{"formula": "coesite (SiO₂)", "case": "biaxial ε∥ = -1.6%, (010) plane", "expt.": "unstrained SiO2 (P42/mnm): optical gap = 8.75 eV (single crystal, 290 K, optical absorption threshold)", "xc": "DFT-LDA", "calculated smallest direct gap [eV]": 6.048}
{"formula": "monoclinic BaSrLaTaO₆", "sg": "Cm, no. 8", "case": "[001] axis strained uniaxially by -3%", "xc": "TM", "calculated smallest direct gap [eV]": 3.909}
{"formula": "X2-Sc₂SiO₅", "case": "biaxial ε∥ = -0.75%, (001) plane", "xc": "DD-r2SCANH", "calculated smallest direct gap [eV]": 7.667}
{"formula": "tetragonal AgLiZnGeTe₄", "sg": "I4̄, no. 82", "xc": "r²SCAN", "calculated smallest direct gap [eV]": 0.439}